Computed values

| Compound | Space group | System | measured | Functional | Calculated bandgap [eV] |
|---|---|---|---|---|---|
| Li5Cd4Al2VS12 | P2 | - | - | HSE06 hybrid DFT | 1.78 |
| K3Sr7V3O12(SO4)3F2 | P3 | start: r²SCAN | - | GW (G0W0 from r2SCAN) | 7.25 |
| NaMn3CrSe5 | Ama2 | - | - | HSE06 hybrid DFT | 1.40 |
| Li2Sc3Cr3O6(CO3)4 | P-1 | - | - | HSE06 hybrid DFT | 4.41 |
| Mn2Ga2AlSi | Pmm2 | - | - | r2SCAN meta-GGA | 0.00 |
| Ge2S3F2 | P21/c | - | - | r2SCAN+rVV10 | 3.42 |
| Co2O(AsO4) | C2/c | - | - | r2SCAN+U | 1.43 |
| Mg2ZnTe3 | Cmc21 | - | - | HSE06 hybrid DFT | 2.96 |
| AcMgAgSb2 | P3m1 | - | - | HSE06 hybrid DFT | 0.81 |
| Th2TiWN6 | R3 | - | - | r2SCAN meta-GGA | 1.86 |
| SrHgNb2O7 | Imma | - | - | HSE06 hybrid DFT | 3.83 |
| Mg14AlCr3O6(CO3)14 | R3 | - | - | HSE06 hybrid DFT | 3.61 |
| CoRuO2(BO3) | P-3 | - | - | r2SCAN+U | 0.00 |
| Ag2MgO2 | Aem2 | - | - | r2SCAN meta-GGA | 0.00 |
| BaCaSi | Pnma | - | - | SCAN | 0.45 |
| Na4RuO5 | C2 | - | - | r2SCAN meta-GGA | 0.96 |
| BeAlZrBO6 | P-1 | - | - | r2SCAN meta-GGA | 4.52 |
| Y3GaO6 | Ia-3 | - | Y3GaO6 (Cmc21): band gap 5.49 eV (powder, UV-visible absorption) | r2SCAN meta-GGA | 2.45 |
| Ba2ScSi2O7Br | P4bm | - | - | HSE06 hybrid DFT | 5.92 |
| MnBe3 | P4/mmm | - | - | r2SCAN meta-GGA | 0.00 |
| K4CdP2 | R-3m | - | - | HSE06 hybrid DFT | 1.48 |
| HfZrSn2O6 | R-3m | - | - | r2SCAN+rVV10 | 2.50 |
| ordered InAs0.8P0.2 | C2 | - | - | r2SCAN+rVV10 | 0.31 |
| CuBi | P21/c | - | CuBi (NiAs type, P63/mmc): band gap 0 eV (a metal, no gap) | optB86b-vdW | 0.00 |